zinc-blende ZnS (F-43m, cubic), at 7.5 GPa
functional: rSCAN
hole mass (harmonic mean over directions): 0.398 m_e
experiment: ZnS (zincblende, F-43m) at ambient pressure: hole mass 0.59 m_e (300 K)

cubic Ru3Al (Pm-3n, cubic)
functional: PBEsol
volume: 14 Å³/atom

rhombohedral InBP2 (R-3m, rhombohedral)
functional: MACE-MPA-0 (machine-learned potential)
bulk modulus: 67 GPa

L12 NbRh3
functional: PBEsol
density of states within about 0.2 eV of the Fermi level: 0.550 states/eV per atom
mean Fermi velocity: 5.323 10⁵ m/s
shear modulus (Hill average): 167.3 GPa
Young's modulus (Hill average): 419.5 GPa
elastic constant C11: 450.5 GPa
elastic constant C12: 200.6 GPa

rock-salt SrS (Fm-3m, cubic), at 4 GPa
functional: PBEsol
mean lattice thermal conductivity at 300 K: 20.28 W/(m K)
mean lattice thermal conductivity at 300 K with a single isotope of each element: 20.57 W/(m K)

tetragonal ordered Sc0.5Al0.5N (P-4m2, tetragonal), +2% biaxial strain in the (001) plane
functional: GW (G0W0@PBE)
calculated smallest direct gap: 4.098 eV

delta-Al3Ni2, at 4 GPa
functional: PBEsol
density of states within about 0.2 eV of the Fermi level: 0.257 states/eV per atom
Drude plasma energy (mean over directions): 5.459 eV
Drude plasma energy (in the basal plane): 5.846 eV
Drude plasma energy (along c): 4.586 eV
resistivity times mean free path, ρλ (mean over directions): 13.17 10⁻¹⁶ Ω m²
resistivity times mean free path, ρλ (in the basal plane): 11.53 10⁻¹⁶ Ω m²

rhombohedral Sr2NI (R-3m, rhombohedral)
functional: PBEsol
density: 5.016 g/cm³
mean distance to the nearest neighbour: 2.833 Å
lattice constant a: 3.964 Å
lattice constant c: 23.07 Å
mean distance from the I site to its 6 nearest neighbours: 3.413 Å
experiment: a = 4.005, c = 23.055 Å (150 K, diffraction)

tetragonal ordered K0.5Li0.5I (P4/mmm, tetragonal)
functional: PBE+D3(BJ)
remark: doubtful: the cell and its end members may not have kept one structure
energy of mixing from KI and LiI in the Fm-3m structure: 117.5 meV/atom

rhombohedral VNbCP (R3m, rhombohedral)
functional: PBE
formation energy: -0.6 eV/atom

hexagonal BaAlGa (P-6m2, hexagonal)
functional: PET-OMAD-S (machine-learned potential)
elastic constant C44: 21.66 GPa
Poisson's ratio (Hill average): 0.237
longitudinal speed of sound in a polycrystal: 3.788 km/s
transverse speed of sound in a polycrystal: 2.223 km/s
elastic Debye temperature: 239.2 K

AlSb (F-43m)
functional: GW (G0W0@PBE)
calculated band gap: 1.6 eV
experiment: band gap 1.58 eV (sphalerite, 300 K, indirect)